## WMoN2 in P63/mmc, +3% biaxial strain in the (0001) plane
DFT-r2SCAN results
average DOS within approximately ±0.2 eV of the Fermi level: 0.365 states/eV per atom
average in-plane stress (tensile positive): 20.03 GPa

## tetragonal TaNiAl2 in I4/mmm, tetragonal, at 4.5 GPa
DFT-PBEsol results
average DOS within approximately ±0.2 eV of the Fermi level: 0.774 states/eV per atom
⟨v_F⟩: 2.781 10⁵ m/s

## orthorhombic MnCuAs in Pmm2, orthorhombic
DFT-PBE results
average DOS within approximately ±0.2 eV of the Fermi level: 0.515 states/eV per atom
spin polarisation near the Fermi level: -18.13 %
largest atomic spin magnetic moment: 4.001 Bohr magnetons
measured: MnCuAs (Pnma): ordered moment 4.3 μB (for Mn, give or take 0.2, at 6 K, by neutron diffraction, on a single crystal of Cu₀.₉₈Mn₀.₉₆As)

## tetragonal Ni2CuZn3 in P4/mmm, tetragonal, biaxial ε_∥ = +2%, (110) plane
RPBE results
average DOS within approximately ±0.2 eV of the Fermi level: 0.424 states/eV per atom
energy difference ΔE with respect to the unstrained lattice: 7.126 meV/atom
average in-plane stress (tensile positive): 4.200 GPa